Calculated properties

compound, space group, case, method, remark, result, measured
AuSiAs, #160, -, PET-OMat-S (machine-learned potential), without LO-TO splitting, highest optical phonon frequency at Γ 464 cm-1, -
Ga2SeTe2, Imm2, -, LAK, -, calculated minimum direct band gap 1.749 eV, "Ga2SeTe2 (defect zincblende with ordered vacancy planes, F-43m): band gap 1.22 eV (optical transmission and reflectance)"
CrAlSe3, Cmc21, -, rVV10, -, formation enthalpy -0.66 eV atom⁻¹, -
SrAuO2, #12, -, r2SCAN meta-GGA, without LO-TO splitting, highest optical phonon frequency at Γ 588 cm-1, -
Sr2PbSiCl2, #15, -, HSE06 hybrid DFT, -, average volume per atom 31.7 A^3/atom, -
Cu2HgBrCl2I, #1, +0.8% biaxial strain in the (001) plane, r2SCAN meta-GGA, without LO-TO splitting, highest optical phonon frequency at Γ 241 cm-1, -
antiperovskite Cu3ZnN, -, -, mBEEF, -, calculated band gap 0.00 eV, -
ordered AlAs0.5Sb0.5, #25, -, GGA-PBEsol, without LO-TO splitting, highest optical phonon frequency at Γ 358 cm-1, -